Computed values

[r²SCAN] Y₂ScIn in Cmcm: site magnetic moment (max.) = 0.58 Bohr magnetons, magnetisation μ_0M = 0.20 T, magnitude of the spin polarisation of the Fermi-level density of states = 67 %, energy by which FM order is favored over the best competing order = 7 meV per magnetic atom
[HSEsol] Ho₈Cr₇O₂₈(NO₄) in I222 (remark: 4f moments left out; the magnetic order is undecided): site magnetic moment (max.) = 0.76 Bohr magnetons, magnetisation μ_0M = 0.14 T, energy by which FM order is favored over the best competing order = 1 meV per magnetic atom
[r²SCAN] RhBe₁₆Sn₁₅As₃₂ in P2: site magnetic moment (max.) = 0.25 Bohr magnetons, magnetisation μ_0M = 0.00 T, energy by which FM order is favored over the best competing order = -20 meV per magnetic atom
[r²SCAN+U] Rb₂Fe₂TiMo₆O₂₄ in P1̄: site magnetic moment (max.) = 4.02 Bohr magnetons, magnetisation μ_0M = 0.00 T, energy by which FM order is favored over the best competing order = -3 meV per magnetic atom
[r²SCAN] NdMnO₄ in I4₁/amd (remark: 4f moments left out): site magnetic moment (max.) = 1.43 Bohr magnetons, magnetisation μ_0M = 0.00 T, energy by which FM order is favored over the best competing order = -8 meV per magnetic atom
[r²SCAN] CoAs₂O₆ in P3̄1m: site magnetic moment (max.) = 2.63 Bohr magnetons, magnetisation μ_0M = 0.00 T, energy by which FM order is favored over the best competing order = -12 meV per magnetic atom; vs observed: ordered moment = 2.66 μB (for Co, low-temperature neutron powder diffraction)
[r²SCAN0] Ba23Sr8VO32 in P4/mmm (remark: the magnetic order is undecided): site magnetic moment (max.) = 2.43 Bohr magnetons, magnetisation μ_0M = 0.03 T
[r²SCAN] MnOs in Pmma: site magnetic moment (max.) = 3.20 Bohr magnetons, magnetisation μ_0M = 0.00 T, magnitude of the spin polarisation of the Fermi-level density of states = 0.00 %, energy by which FM order is favored over the best competing order = -15 meV per magnetic atom
[r²SCAN] Gd₂Ru₃Al in P6₃/mmc: site magnetic moment (max.) = 7.26 Bohr magnetons, magnetisation μ_0M = 1.31 T, magnitude of the spin polarisation of the Fermi-level density of states = 8 %, energy by which FM order is favored over the best competing order = -56 meV per magnetic atom
[PBEsol] TiNbFe₄ in P3̄m1 (remark: the magnetic order is undecided): site magnetic moment (max.) = 1.00 Bohr magnetons, magnetisation μ_0M = 0.00 T, magnitude of the spin polarisation of the Fermi-level density of states = 0.00 %
[r²SCAN] La₂InO₂ in I4/mmm: site magnetic moment (max.) = 0.65 Bohr magnetons, magnetisation μ_0M = 0.00 T, energy by which FM order is favored over the best competing order = -34 meV per magnetic atom
[r²SCAN+rVV10] NiGe8As7Te20 in Cm: site magnetic moment (max.) = 1.09 Bohr magnetons, magnetisation μ_0M = 0.00 T, magnitude of the spin polarisation of the Fermi-level density of states = 0.00 %, energy by which FM order is favored over the best competing order = -5 meV per magnetic atom
[r²SCAN+U+rVV10] rock-salt MnO in Fm-3m: site magnetic moment (max.) = 4.24 Bohr magnetons, magnetisation μ_0M = 0.00 T, energy by which FM order is favored over the best competing order = -75.4 meV per magnetic atom; vs observed: ordered moment = 5 μB (for Mn, neutron diffraction)
[r²SCAN0] Ba₈ScZr₇O₂₄ in Pm3̄m: site magnetic moment (max.) = 0.11 Bohr magnetons, magnetisation μ_0M = 0.02 T
[r²SCAN] Ca4Ti4O11 in P1: site magnetic moment (max.) = 0.30 Bohr magnetons, magnetisation μ_0M = 0.10 T, magnitude of the spin polarisation of the Fermi-level density of states = 75 %, energy by which FM order is favored over the best competing order = 20 meV per magnetic atom
[HSE06] zircon-type LuCrO₄: site magnetic moment (max.) = 0.77 Bohr magnetons, magnetisation μ_0M = 0.00 T, energy by which FM order is favored over the best competing order = -2 meV per magnetic atom
[r²SCAN+U] ScMoO4 in Pbcn: site magnetic moment (max.) = 0.55 Bohr magnetons, magnetisation μ_0M = 0.00 T, energy by which FM order is favored over the best competing order = -1 meV per magnetic atom
[r²SCAN+U] SnVO₄ in I4₁md: site magnetic moment (max.) = 0.84 Bohr magnetons, magnetisation μ_0M = 0.00 T, energy by which FM order is favored over the best competing order = -1 meV per magnetic atom
[r²SCAN+rVV10] LiIn₇Te₄Se₁₆ in I4̄ (remark: the magnetic order is undecided): site magnetic moment (max.) = 0.12 Bohr magnetons, magnetisation μ_0M = 0.03 T, magnitude of the spin polarisation of the Fermi-level density of states = 84 %
[r²SCAN] UCo₂Si₂ in C2/m: site magnetic moment (max.) = 1.74 Bohr magnetons, magnetisation μ_0M = 0.00 T, magnitude of the spin polarisation of the Fermi-level density of states = 0.00 %
[r²SCAN] Ti3V3Ge5 in C2/m: site magnetic moment (max.) = 0.94 Bohr magnetons, magnetisation μ_0M = 0.00 T, magnitude of the spin polarisation of the Fermi-level density of states = 0.00 %, energy by which FM order is favored over the best competing order = -15 meV per magnetic atom
[r²SCAN] Mg2Co2I in P63/mmc: site magnetic moment (max.) = 1.56 Bohr magnetons, magnetisation μ_0M = 0.00 T, magnitude of the spin polarisation of the Fermi-level density of states = 0.00 %, energy by which FM order is favored over the best competing order = -5 meV per magnetic atom
[r²SCAN+U] Rb₁₆Fe₁₅PtF₄₈ in Fmmm: site magnetic moment (max.) = 3.46 Bohr magnetons, magnetisation μ_0M = 0.02 T
[r²SCAN] Ag8V7MoF48 in P-1: site magnetic moment (max.) = 0.40 Bohr magnetons, magnetisation μ_0M = 0.01 T, energy by which FM order is favored over the best competing order = 5 meV per magnetic atom
[r²SCAN] double perovskite La₂ZnRhO₆ (remark: the magnetic order is undecided): site magnetic moment (max.) = 0.52 Bohr magnetons, magnetisation μ_0M = 0.09 T, energy by which FM order is favored over the best competing order = 1 meV per magnetic atom
[r²SCAN] Bi₃PtTa₁₂O₃₆ in P1 (remark: the magnetic order is undecided): site magnetic moment (max.) = 0.50 Bohr magnetons, magnetisation μ_0M = 0.02 T, energy by which FM order is favored over the best competing order = 0.0 meV per magnetic atom
[r²SCAN+rVV10] MnF₃ (manganic fluoride) in C2/c (remark: the magnetic order is undecided): site magnetic moment (max.) = 3.27 Bohr magnetons, magnetisation μ_0M = 0.96 T, energy by which FM order is favored over the best competing order = 6.6 meV per magnetic atom; vs observed: ordered moment = 4 μB (monoclinic, for Mn, 4.2 K)
[r²SCAN] V₃CrIr₄ in P4/mmm (remark: the magnetic order is undecided): site magnetic moment (max.) = 2.57 Bohr magnetons, magnetisation μ_0M = 0.00 T, magnitude of the spin polarisation of the Fermi-level density of states = 0.00 %, energy by which FM order is favored over the best competing order = -25 meV per magnetic atom
[HSE06] Ni₂V₄O₉ in Cc: site magnetic moment (max.) = 1.67 Bohr magnetons, magnetisation μ_0M = 0.16 T, energy by which FM order is favored over the best competing order = -20 meV per magnetic atom
[r²SCAN] MoMn₃B₄ in Pm: site magnetic moment (max.) = 2.61 Bohr magnetons, magnetisation μ_0M = 1.20 T, magnitude of the spin polarisation of the Fermi-level density of states = 30 %, energy by which FM order is favored over the best competing order = 53 meV per magnetic atom
[HSEsol] Sr₈Ca₁₅CrSb₁₆ in Cm: site magnetic moment (max.) = 3.84 Bohr magnetons, magnetisation μ_0M = 0.03 T
[r²SCAN] GdIrAl₂ in Cmcm: site magnetic moment (max.) = 7.12 Bohr magnetons, magnetisation μ_0M = 1.14 T, magnitude of the spin polarisation of the Fermi-level density of states = 16 %, energy by which FM order is favored over the best competing order = 22 meV per magnetic atom